Simulation summary

SiN2 (Pa-3) by GFN1-xTB (tight binding) → calculated min. direct gap 6.988 eV
beta-hafnium molybdate (C2/c), uniaxial [100] strain of +1.5% by AM05 → calculated min. direct gap 3.080 eV
ordered MgSe$_{0.2}$Te$_{0.8}$ (I$\bar{4}$m2), -2% biaxial strain parallel to (001) by PBEsol+SOC → calculated min. direct gap 1.845 eV
RuLuLiH$_{6}$ (F$\bar{4}$3m) by DFT (PBEsol) → calculated min. direct gap 2.658 eV
AgAlS$_{2}$ (silver aluminum disulfide) (P3m1) by DFT-LDA → calculated min. direct gap 1.916 eV; vs measured: AgAlS2 (I-42d): band gap 3.19 eV (single crystal, 300 K, thermoreflectance)
BiScO$_{3}$ (bismuth scandium oxide) (R$\bar{3}$) by HSE06+D3(BJ) → calculated min. direct gap 3.496 eV
Al$_{2}$CaTe$_{4}$ (P4/nbm) by r2SCAN meta-GGA → calculated min. direct gap 1.826 eV
ordered Cd$_{0.25}$Zn$_{0.75}$S$_{0.25}$Se$_{0.75}$ (Cm) by DFT-LDA → calculated min. direct gap 0.813 eV
CuAu-ordered copper indium disulfide (P$\bar{4}$m2) by DFT-LDA → calculated min. direct gap 0.174 eV; vs measured: CuInS2 (chalcopyrite, I-42d): band gap 1.53 eV (single crystal, 300 K, spectroscopic ellipsometry)
TaMnIrAl (F-43m), +0.75% uniaxial strain along [111] by r2SCAN50 → calculated min. direct gap 3.985 eV, ΔE vs. the undeformed cell 1.144 meV per atom, applied uniaxial stress (σ > 0 for tension) 3.619 GPa
MgCa$_{2}$AsSb (Cmc2$_{1}$), under 2 GPa pressure by revM11 → calculated min. direct gap 6.350 eV
Ga$_{6}$InP$_{7}$ (R3m), +1% biaxial strain parallel to (0001) by DSH+SOC → calculated min. direct gap 2.004 eV
GaNaSSe (I2$_{1}$2$_{1}$2$_{1}$) by HISS → calculated min. direct gap 3.857 eV, orientationally averaged effective hole mass (harmonic average) 0.593 mₑ
ordered Mg$_{0.2}$Hg$_{0.8}$S$_{0.8}$Se$_{0.2}$ (R3m) by mBJ → calculated min. direct gap 0.955 eV
Bi$_{2}$Si$_{2}$O$_{7}$ (C2/m), under 3 GPa pressure by HSE06 hybrid DFT → calculated min. direct gap 3.612 eV
PbGeSe$_{2}$ (P4/nmm) by HSE06 hybrid DFT → calculated min. direct gap 0.703 eV
ordered Rb$_{3}$AuI$_{0.5}$Br$_{1.5}$ (C2), in the unit cell of Cs$_{6}$Au$_{2}$IBr$_{3}$ by DD-r2SCANH → calculated min. direct gap 5.193 eV
ordered Mg$_{0.5}$Zn$_{0.5}$S (I$\bar{4}$2d), under 2 GPa pressure by r2SCAN meta-GGA → calculated min. direct gap 3.530 eV
Mg$_{2}$BaP$_{2}$O$_{8}$ (P$\bar{3}$) by DFT (PBEsol) → calculated min. direct gap 4.912 eV
4H-stannic sulfide (P6$_{3}$mc), shear strain of +1.8% between the [0001] and [1$\bar{1}$00] directions by HSE06+D3 → calculated min. direct gap 2.535 eV, ΔE vs. the undeformed cell 0.130 meV per atom, shear stress component 0.105 GPa; vs measured: unstrained SnS2 (CdI2 type, P-3m1): smallest direct gap 2.88 eV (single crystal, forbidden direct transitions, optical absorption)
ordered Zr$_{0.5}$Ti$_{0.5}$Br$_{4}$ (P2), in the unit cell of HfZrBr$_{8}$ by HSE06+D3 → calculated min. direct gap 3.176 eV
Tl$_{2}$Li$_{3}$Br$_{5}$ (C2/m), +1% biaxial strain parallel to (001) by r2SCAN meta-GGA → calculated min. direct gap 3.928 eV
Be$_{2}$Si$_{2}$P$_{3}$Bi (C2) by TASK → calculated min. direct gap 1.236 eV
rutile SnO2 (P42/mnm), -2% biaxial strain in the (110) plane by r2SCAN meta-GGA → calculated min. direct gap 2.147 eV; vs measured: unstrained SnO2 (P42/mnm): band gap 3.6 eV (300 K, optical)
AsOF (Pna2$_{1}$), uniaxial [001] strain of +2% by HSE06+D3(BJ) → calculated min. direct gap 5.583 eV, ΔE vs. the undeformed cell 0.440 meV per atom, applied uniaxial stress (σ > 0 for tension) 0.407 GPa
α-zinc diphosphide, shear strain of +1.5% between the [001] and [100] directions by r2SCAN+D3(BJ) → calculated min. direct gap 1.752 eV; vs measured: unstrained ZnP2 (P43212): smallest direct gap 2.46 eV (at an unstated temperature)
scheelite-type yttrium orthoarsenate by r2SCANh → calculated min. direct gap 6.019 eV
Al$_{3}$InSc$_{2}$N$_{6}$ (P$\bar{3}$m1), -0.8% biaxial strain parallel to (0001) by r2SCAN meta-GGA → calculated min. direct gap 2.349 eV
As$_{2}$S$_{2}$Se (R3m), in the unit cell of Sb$_{2}$S$_{2}$Se by r2SCAN+D3(BJ) → calculated min. direct gap 0.772 eV
ordered BaSe$_{0.25}$Te$_{0.75}$ (Pmmm), under 3 GPa pressure by HISS+SOC → calculated min. direct gap 2.146 eV
wurtzite carborundum by GLLB-SC → calculated min. direct gap 5.508 eV; vs measured: SiC (3C, F-43m): smallest direct gap 6.0 eV (298 K)
Ca$_{2}$SiF$_{8}$ (C2/m) by DD-PBE0 → calculated min. direct gap 13.15 eV